vdW-DF2 gives RuNiAl2 (space group Cmmm) a density of states within about 0.2 eV of the Fermi level of 0.238 states/eV per atom.
r2SCAN predicts that HfZrCuZn (space group P4mm) has a density of states within about 0.2 eV of the Fermi level of 0.958 states/eV per atom, a mean Fermi velocity of 2.376 10⁵ m/s, a Drude plasma energy (mean over directions) of 3.709 eV, a Drude plasma energy (in the basal plane) of 3.664 eV, a Drude plasma energy (along c) of 3.799 eV and a resistivity times mean free path, ρλ (mean over directions) of 12.35 10⁻¹⁶ Ω m².
LDA predicts that Cu7Ag (space group Fm-3m) has a density of states within about 0.2 eV of the Fermi level of 0.316 states/eV per atom.
r2SCAN predicts that Mn2GaSi (space group P4/mmm) has a density of states within about 0.2 eV of the Fermi level of 0.379 states/eV per atom, a mean Fermi velocity of 4.653 10⁵ m/s, a spin polarisation near the Fermi level of -18.06 % and a largest spin moment on one atom of 2.602 μB.
SCAN+rVV10 gives Pt2AuIn (space group P4/mmm) a density of states within about 0.2 eV of the Fermi level of 0.146 states/eV per atom.
PBEsol predicts that CdSc2ZrO (space group P4/mmm) has a density of states within about 0.2 eV of the Fermi level of 0.513 states/eV per atom, a shear modulus (Hill average) of 74.24 GPa, a Young's modulus (Hill average) of 184.6 GPa, an elastic constant C11 of 208.4 GPa, an elastic constant C12 of 71.36 GPa and an elastic constant C13 of 67.89 GPa.
vdW-DF2 predicts that CdZr2N (space group R3m) has a density of states within about 0.2 eV of the Fermi level of 0.577 states/eV per atom and a mean Fermi velocity of 3.360 10⁵ m/s.
r2SCAN gives V5RuGe2 (space group P-4m2) a density of states within about 0.2 eV of the Fermi level of 0.506 states/eV per atom.
PBEsol gives SrRuO3 (space group I4/mcm) (+2% uniaxial strain along [001]) a density of states within about 0.2 eV of the Fermi level of 0.515 states/eV per atom, a spin polarisation near the Fermi level of -14.65 %, a largest spin moment on one atom of 0.980 μB, an energy relative to the unstrained cell of 3.568 meV/atom and a uniaxial stress, positive in tension of 4.489 GPa. Measurements on unstrained SrRuO3 (Pnma) find an ordered moment of 1.4 μB (for Ru, neutron powder diffraction).
HSE06 predicts that Ba2Mg3Ga (space group R-3m) has a density of states within about 0.2 eV of the Fermi level of 0.662 states/eV per atom.
optB88-vdW predicts that NbWSSe3 (space group P3m1) (pressure: 4 GPa) has a density of states within about 0.2 eV of the Fermi level of 0.475 states/eV per atom.
PBEsol+D3(BJ) gives ordered In0.5Al0.5P0.5Sb0.5 (space group R3m) a density of states within about 0.2 eV of the Fermi level of 0.067 states/eV per atom.
mBEEF gives Lu2Pd2PBiO2 (space group P4mm) (with the lattice vectors of La2Pd2PBiO2) a density of states within about 0.2 eV of the Fermi level of 0.589 states/eV per atom.
HISS+SOC gives TiPdCu (space group I4mm) a density of states within about 0.2 eV of the Fermi level of 0.318 states/eV per atom and a mean Fermi velocity of 5.159 10⁵ m/s.
HSE12s+SOC gives CaSc2Pt3 (space group P4/mmm) a density of states within about 0.2 eV of the Fermi level of 0.485 states/eV per atom.
HSE06 predicts that LaRuC2 (space group Amm2) (with the lattice vectors of LaCoC2) has a density of states within about 0.2 eV of the Fermi level of 0.312 states/eV per atom and a mean Fermi velocity of 4.952 10⁵ m/s.
OFR2 gives SrAuZn2Ge (space group I4mm) (on the lattice of CaAuZn2Ge) a density of states within about 0.2 eV of the Fermi level of 0.293 states/eV per atom.
vdW-DF3-opt2 predicts that Sn2ZrS4Te2 (space group P3m1) has a density of states within about 0.2 eV of the Fermi level of 0.248 states/eV per atom.
MS-B86bl gives V2O (space group P-3m1) (with the lattice vectors of Ti2O) a density of states within about 0.2 eV of the Fermi level of 1.356 states/eV per atom and a mean Fermi velocity of 2.528 10⁵ m/s.
HSE12s gives Ca2Ag3 (space group Immm) (with the lattice vectors of Ca2Pd3) a density of states within about 0.2 eV of the Fermi level of 0.438 states/eV per atom.
PBEsol gives Hf2CrN (space group R-3m) a density of states within about 0.2 eV of the Fermi level of 0.745 states/eV per atom, a mean Fermi velocity of 2.923 10⁵ m/s, a spin polarisation near the Fermi level of -35.28 %, a shear modulus (Hill average) of 82.76 GPa, a Young's modulus (Hill average) of 212.3 GPa and an elastic constant C11 of 348.7 GPa.
WC predicts that HfIn6 (space group Fm-3m) has a density of states within about 0.2 eV of the Fermi level of 0.448 states/eV per atom.
PBEsol gives HfW (space group P4/nmm) a density of states within about 0.2 eV of the Fermi level of 1.248 states/eV per atom, a mean Fermi velocity of 3.421 10⁵ m/s, a Drude plasma energy (mean over directions) of 5.447 eV, a Drude plasma energy (in the basal plane) of 6.005 eV, a Drude plasma energy (along c) of 4.108 eV and a resistivity times mean free path, ρλ (mean over directions) of 7.144 10⁻¹⁶ Ω m².
PBEsol gives Sc3TiN4 (space group Cmmm) a density of states within about 0.2 eV of the Fermi level of 0.175 states/eV per atom, a shear modulus (Hill average) of 182.2 GPa, a Young's modulus (Hill average) of 434.3 GPa, a Poisson's ratio (Hill average) of 0.192, a longitudinal speed of sound in a polycrystal of 10.09 km/s and a transverse speed of sound in a polycrystal of 6.231 km/s.